First-principles data

CuPd3 (space group Cmmm), +0.8% biaxial strain parallel to (001) | GGA-PBEsol | a-axis length: 5.410 angstrom | b-axis lattice constant: 7.726 angstrom | c-axis lattice parameter: 2.687 angstrom | density ρ: 11.32 g/cc | mean nearest-neighbour distance: 2.687 angstrom | minimum distance from Cu to its nearest neighbors: 2.687 angstrom
In11Ni2Fe4Gd5 (space group Cmmm) | PBE+U | a-axis length: 14.66 angstrom | b-axis lattice constant: 14.67 angstrom | c-axis lattice parameter: 4.396 angstrom
MoS2, 2D sheet | GGA-PBE | a-axis length: 3.183 angstrom | mean nearest-neighbour distance: 2.412 angstrom | z_max − z_min of the atomic positions: 3.125 angstrom | minimum distance from S to its nearest neighbors: 2.412 angstrom | maximum distance from S to its first-shell neighbors: 2.412 angstrom
AgAuCu2 (space group Pmm2), -0.5% biaxial strain parallel to (001) | GGA-PBEsol | a-axis length: 2.737 angstrom | b-axis lattice constant: 4.310 angstrom | c-axis lattice parameter: 4.847 angstrom | density ρ: 12.54 g/cc | mean nearest-neighbour distance: 2.677 angstrom | minimum distance from Ag to its nearest neighbors: 2.682 angstrom
V4MnK2O13 (space group I4mm) | PBE+U | a-axis length: 7.842 angstrom | c-axis lattice parameter: 10.78 angstrom
NbNaO3 (space group R3c) | GGA-PBEsol | a-axis length: 5.489 angstrom | c-axis lattice parameter: 13.71 angstrom | density ρ: 4.563 g/cc | mean nearest-neighbour distance: 1.995 angstrom [experiment: a = 5.486, c = 13.73 Å (84 K, diffraction); NbNaO3 (lueshite, Pbcm): density = 4.44 g/cm³]
A15 RhNb3 | GGA-PBE | a-axis length: 5.163 angstrom | density ρ: 9.210 g/cc | mean nearest-neighbour distance: 2.658 angstrom [experiment: a = 5.115 Å (A15)]
Mn3LiO2F6 (space group P21/c) | PBE+U | a-axis length: 5.597 angstrom | b-axis lattice constant: 4.773 angstrom | c-axis lattice parameter: 10.29 angstrom | interaxial angle β in the conventional cell: 95.30 deg
Mn4GaAlB4 (space group Cmmm), -1% biaxial strain in the (010) plane | GGA-PBEsol | a-axis length: 2.852 angstrom | b-axis lattice constant: 11.21 angstrom | c-axis lattice parameter: 5.563 angstrom | density ρ: 6.714 g/cc | mean nearest-neighbour distance: 1.994 angstrom | minimum distance from Mn to its nearest neighbors: 2.097 angstrom
HfPt2SSe5, sheet | GGA-PBE | a-axis length: 3.728 angstrom | b-axis lattice constant: 18.69 angstrom | mean nearest-neighbour distance: 2.523 angstrom | z_max − z_min of the atomic positions: 3.200 angstrom | minimum distance from Hf to its nearest neighbors: 2.523 angstrom | maximum distance from Hf to its first-shell neighbors: 2.761 angstrom
RuB2-type OsB2, at a pressure of 4 GPa | r²SCAN | a-axis length: 2.867 angstrom | b-axis lattice constant: 4.674 angstrom | c-axis lattice parameter: 4.068 angstrom | density ρ: 12.91 g/cc | mean nearest-neighbour distance: 1.931 angstrom | minimum distance from B to its nearest neighbors: 1.815 angstrom [experiment: OsB2 (orthorhombic OsB2 type, Pmmn): a = 4.673, b = 2.87, c = 4.079 Å (single crystal, 100 K, Pmmn setting, single-crystal XRD, on the paper's own axes); OsB2 (orthorhombic, Pmmn) at ambient pressure: density = 12.83 g/cm³ (theoretical density from lattice)]
MoWO6 (space group P4/mmm), at a pressure of 5 GPa | r²SCAN | a-axis length: 3.776 angstrom | c-axis lattice parameter: 7.552 angstrom | density ρ: 5.795 g/cc | mean nearest-neighbour distance: 1.886 angstrom | minimum distance from W to its nearest neighbors: 1.888 angstrom | maximum distance from W to its first-shell neighbors: 1.893 angstrom
Sn5Fe5Hf4Er (space group R3m) | GGA-PBE | a-axis length: 4.415 angstrom | c-axis lattice parameter: 54.55 angstrom
Cr2CdSr2O7 (space group C2/c) | PBE+U | a-axis length: 8.659 angstrom | b-axis lattice constant: 10.90 angstrom | c-axis lattice parameter: 9.013 angstrom | interaxial angle β in the conventional cell: 112.7 deg
W4GdSi2 (space group Pnnm) | PBE+U | a-axis length: 7.069 angstrom | b-axis lattice constant: 16.41 angstrom | c-axis lattice parameter: 4.383 angstrom
SrBaF2Cl2 (space group Imma), ε_[010] = +0.5%, uniaxial | GGA-PBE | a-axis length: 6.077 angstrom | b-axis lattice constant: 6.154 angstrom | c-axis lattice parameter: 14.33 angstrom | density ρ: 4.138 g/cc | mean nearest-neighbour distance: 2.767 angstrom | minimum distance from Ba to its nearest neighbors: 2.679 angstrom
In2PAs (space group P-4m2) | GGA-PBE | a-axis length: 4.296 angstrom | c-axis lattice parameter: 6.071 angstrom | density ρ: 4.972 g/cc | mean nearest-neighbour distance: 2.616 angstrom | minimum distance from P to its nearest neighbors: 2.601 angstrom | maximum distance from P to its first-shell neighbors: 2.601 angstrom
Sn5C4Ge (space group R3m), +1.5% biaxial strain parallel to (0001) | rev-vdW-DF2 | a-axis length: 3.725 angstrom | c-axis lattice parameter: 46.58 angstrom | density ρ: 6.355 g/cc | mean nearest-neighbour distance: 2.244 angstrom | minimum distance from Ge to its nearest neighbors: 2.526 angstrom | maximum distance from Ge to its first-shell neighbors: 2.654 angstrom
GeSi3 (space group R-3m) | GGA-PBE | a-axis length: 3.911 angstrom | c-axis lattice parameter: 38.32 angstrom | density ρ: 3.079 g/cc | mean nearest-neighbour distance: 2.379 angstrom
TaNb2VO8 (space group P2/m) | GGA-PBE | a-axis length: 4.836 angstrom | c-axis lattice parameter: 9.693 angstrom | density ρ: 6.449 g/cc | mean nearest-neighbour distance: 1.974 angstrom | interaxial angle β in the conventional cell: 90.04 deg
TlGaSe2, sheet | GGA-PBEsol | a-axis length: 3.902 angstrom | mean nearest-neighbour distance: 2.575 angstrom | z_max − z_min of the atomic positions: 5.147 angstrom
Al3Ta3C5 (space group P63/mmc), ε_[1-100] = +0.5%, uniaxial | GGA-PBEsol | a-axis length: 3.253 angstrom | c-axis lattice parameter: 26.61 angstrom | density ρ: 9.339 g/cc | mean nearest-neighbour distance: 2.082 angstrom | minimum distance from Al to its nearest neighbors: 1.875 angstrom | maximum distance from Al to its first-shell neighbors: 2.035 angstrom
Cu2Co3Si (space group P4332) | GGA-PBE | a-axis length: 6.578 angstrom
VNbSi4 (space group P2) | GGA-PBE | a-axis length: 4.686 angstrom | b-axis lattice constant: 13.02 angstrom | c-axis lattice parameter: 4.706 angstrom | interaxial angle β in the conventional cell: 119.6 deg